Computed values

formula, space group, system, functional, remark, result, observed
ordered Li₀.₅Na₀.₅AlS₂, No. 82, -, r²SCAN, without LO-TO splitting, ω_max(Γ) 446 cm⁻¹, -
AsB₂N, No. 115, -0.8% [001] uniaxial strain, GGA-PBEsol, -, lowest q = 0 optical phonon frequency ν_opt (minus sign if imaginary) 303.7 cm⁻¹, -
ordered Mg₀.₅Zn₀.₅O, No. 129, superlattice with a 2 + 2 repeat, r²SCAN, -, mass per unit volume 5.304 g/cm3; average nearest-neighbour interatomic distance 2.100 Å; lattice parameter along the a axis 2.998 Å; lattice constant c 8.476 Å; mean interatomic distance between magnesium and its 6 nearest neighbouring atoms 2.111 Å; mean interatomic distance between zinc and its 6 nearest neighbouring atoms 2.128 Å, -
MgMn₂O₇Zn₄, No. 160, -, MACE-MPA-0 (machine-learned potential), not the ground state, Hill shear modulus 34.40 GPa; VRH Young's modulus 94.07 GPa; elastic stiffness c11 184.0 GPa; elastic stiffness c12 93.45 GPa; elastic stiffness c13 80.39 GPa; elastic stiffness c33 187.8 GPa, -
alpha-boron, -, (0001) in-plane biaxial strain of +2.4%, r²SCAN, -, lowest q = 0 optical phonon frequency ν_opt (minus sign if imaginary) 481.0 cm⁻¹; ε∞ (isotropic average) 8.970; long-wavelength index of refraction (isotropic average) 2.995; Δn (ne − no) -0.439, "unstrained B (beta-rhombohedral, R-3m): electronic permittivity 8.4 (polycrystal, short-wavelength side of the 21 um absorption band); unstrained B (phase not stated): refractive index 3.4"
ordered Cs₁.₅Rb₀.₅AuP, No. 6, -, MS-PBEl, -, enthalpy of formation -0.45 eV atom⁻¹, -
Au₂PtZn, No. 123, -, AM05, -, computed E_gap 0.00 eV, -
YPtAuAg, I-4m2, "+1% uniaxial strain along [001], other dimensions held", HSE06, -, electronic density of states near the Fermi level (within about 0.2 eV) 0.309 states/eV per atom; avg. Fermi velocity vF 6.826 10⁵ m/s; strain energy 1.196 meV/atom; longitudinal stress in uniaxial tension (+) or compression (−) 1.999 GPa, -
La4Pt, P2/m, -, HSE06, -, computed E_gap 0.00 eV, -
tetragonal lead titanate, -, -1% [100] uniaxial strain, evGW0@r2SCAN, -, computed E_gap 3.98 eV, -
AlB₄Mo, No. 191, "-2.4% uniaxial deformation along [1-100], cell otherwise fixed", PET-OMat-S (machine-learned potential), without LO-TO splitting, ω_max(Γ) 1009 cm⁻¹, -
NNbO₂Sr, No. 99, fixed BaNbNO₂ cell, HSE06, -, computed E_gap 2.79 eV, "unstrained NNbO2Sr (alloy, I4/mcm): band gap 1.9 eV (optical absorption edge)"